First-principles data

1. Zr2Ga (No. 140), Ge_{Ga}, 12.5% Ge doping: GGA-PBEsol DOS within ~0.4 eV of EF 0.917 states/eV per atom
2. Co2ZrSi2 (No. 139), Fe_{Co}, 25% Fe doping: GGA-PBE DOS within ~0.4 eV of EF 0.604 states/eV per atom
3. WP (P63mc): GGA-PBEsol DOS within ~0.4 eV of EF 0.705 states/eV per atom
4. HfB2 (No. 164): LAK DOS within ~0.4 eV of EF 0.080 states/eV per atom
5. Ce4IrRuFe2Si4 (No. 121): r²SCAN (remark: doubtful) DOS within ~0.4 eV of EF 1.064 states/eV per atom, electron spin polarization in an energy window around EF 53.20 %, largest on-site spin moment 0.763 Bohr magnetons
6. YB2C2 (P4/mbm), neutral B vacancy, 40-atom cell: GGA-PBEsol DOS within ~0.4 eV of EF 0.154 states/eV per atom
7. CoNiCu (No. 156), V_{Ni}^0, 27-atom simulation cell: GGA-PBE DOS within ~0.4 eV of EF 1.087 states/eV per atom, electron spin polarization in an energy window around EF -65.96 %, net spin magnetic moment per cell 19.96 Bohr magnetons, largest on-site spin moment 1.805 Bohr magnetons
8. LiMnAs (No. 129): r²SCAN DOS within ~0.4 eV of EF 0.031 states/eV per atom, largest on-site spin moment 3.909 Bohr magnetons; vs measured: ordered moment = 3.72 μB (tetragonal, antiferromagnetic, for Mn, 1.6 K, neutron powder diffraction)
9. CaTaO3 (No. 221): GGA-PBE DOS within ~0.4 eV of EF 0.233 states/eV per atom
10. InBP2 (R3m): DFT-LDA (remark: doubtful) DOS within ~0.4 eV of EF 0.098 states/eV per atom
11. SnSi5Ge5C (No. 6), C_{Ge}^0 (site 1 of 5), 24-atom simulation cell: GFN1-xTB (tight binding) DOS within ~0.4 eV of EF 0.292 states/eV per atom
12. BaCu3O4 (No. 65), V_{Cu}^0 (site 2 of 2), 32-atom simulation cell: DFT-LDA DOS within ~0.4 eV of EF 0.364 states/eV per atom
13. ordered Ta0.75Nb0.25C (No. 221): DFT-LDA DOS within ~0.4 eV of EF 0.312 states/eV per atom, excess enthalpy over a mechanical mixture of Fm-3m TaC and Fm-3m NbC -2.342 meV per atom
14. alpha-Ti (No. 194), Zr_{Ti}, 1 of 36 replaced: GGA-PBEsol DOS within ~0.4 eV of EF 1.216 states/eV per atom
15. Pd4SnPbGe2 (No. 9): LDA (VWN) DOS within ~0.4 eV of EF 0.294 states/eV per atom
16. ScAuGe (No. 186), Sc_{Ge}^0, 36-atom simulation cell: rSCAN (remark: doubtful: the average over energy may be far from the value at the Fermi level itself, and can even change the other way) DOS within ~0.4 eV of EF 0.240 states/eV per atom